{"formula": "Y2Sc3AlN6", "sg": "Cm", "xc": "PET-OMat-S (machine-learned potential)", "V/N [Å³ per atom]": 12}
{"formula": "Mg₃P₂(101̄1) surface", "sg": "#164", "case": "12.5 Å film", "xc": "PET-OMAD-S (machine-learned potential)", "E_surf [J m-2]": 1.0}
{"formula": "cubic double perovskite Cs₂AgInBr₆", "xc": "DFT (PBEsol)", "ΔEf [eV/atom]": -1.3}
{"formula": "4H-Ag", "sg": "P63/mmc", "lab value": "a = 2.886, c = 10 Å (diffraction); Ag (Fm-3m): density 10.5 g/cm³ (bulk)", "xc": "DFT (PBEsol)", "unit-cell edge length a [Å]": 2.875, "lattice parameter c [Å]": 9.343, "D_calc [g cm⁻³]": 10.71, "mean nearest-neighbour distance [Å]": 2.865, "closest atom–atom distance [Å]": 2.865}
{"formula": "GaBP₂(112̄0) surface", "sg": "#156", "case": "7.0 Å film", "xc": "hybrid DFT (HSE06)", "calculated lowest direct bandgap [eV]": 1.880}
{"formula": "InGaAl₂O₆", "sg": "#8", "xc": "DFT (PBE)", "mh* (harmonic average over directions) [mₑ]": 2.748}
{"formula": "zincblende CdO(110) surface", "case": "5.4 Å film", "lab value": "CdO (Fm-3m): mean surface energy 0.5 J/m² (rough surface enthalpy from heat of dissolution of powder, heat of solution calorimetry)", "xc": "DFT (PBE)", "remark": "doubtful: it includes the strain energy of another functional's geometry", "E_surf [J m-2]": 0.8}
{"formula": "Hf₂TiCN₂(112̄0) surface", "sg": "#156", "case": "7.9 Å film", "xc": "SevenNet-0 (machine-learned potential)", "E_surf [J m-2]": 2.5}